Simulation summary

formula & symmetry & system & method & remark & result & measured \\
\hline
lithium carbide (Li2C2) & Cmce, #64 & (110) slab & DFT-r2SCAN & - & γ_surf 0.53 J/m^2 & - \\
(11-1) Ag7NiAl7SiTe16 surface & P2, #3 & spin polarisation off & DFT-r2SCAN & - & γ_surf 0.31 J/m^2 & - \\
Y2HgSe4 & Fd-3m, #227 & - & r²SCAN+rVV10 & - & formation energy from the elements -1.61 eV/atom & - \\
LaNi2H6 & P6/mmm & (10-11) surface & DFT-r2SCAN & - & r2SCAN E_ads(H2, molecular) -0.12 eV & - \\
lanthanum oxybromide (LaOBr) & I4/mmm, #139 & - & DFT-r2SCAN & - & volume 27.7 Å³/atom & LaOBr (P4/nmm): volume = 21.07 Å³/atom (diffraction) \\
La2ON & R-3m, #166 & - & DFT-r2SCAN & - & theoretical Eg 0.00 eV & - \\
Ta3Re4Al & I4/mmm, #139 & - & DFT-r2SCAN & - & compression modulus 278 GPa & - \\
CuSi2N3 & Cc & (010) surface & DFT-r2SCAN & - & γ_surf 2.10 J/m^2 & - \\
Ba16V7MoF48 & P-1, #2 & - & r²SCAN+U & - & volume 17.3 Å³/atom & - \\
LiW4Si9P15 & Cmc2_1, #36 & spin polarisation off & r²SCAN+rVV10 & - & volume 18.7 Å³/atom & - \\
La2CoZnB & P4/nmm & - & r²SCAN+rVV10 & the magnetic order is undecided & net magnetization 0.04 μB per atom & - \\
Na6WO4(O2)2 & P31m, #157 & - & DFT-r2SCAN & - & theoretical Eg 2.50 eV & - \\
Te24O49 & P1, #1 & - & derived from HSE06, and from the study of self-trapping (r²SCAN+rVV10, with the carrier's self-interaction removed), with any spin-orbit correction & - & theoretical band gap (including any spin-orbit correction) minus the self-trapped hole level depth 1.65 eV & - \\
IrInSn & F-43m, #216 & - & r²SCAN+rVV10 & - & net magnetization 0.00 μB per atom & - \\
SrBiZnVO6 & Pnma, #62 & - & DFT-HSE06 & - & theoretical direct band gap 4.39 eV & - \\
TaW2MoTcO15 & P-1, #2 & - & DFT-r2SCAN & - & net magnetization 0.00 μB per atom & - \\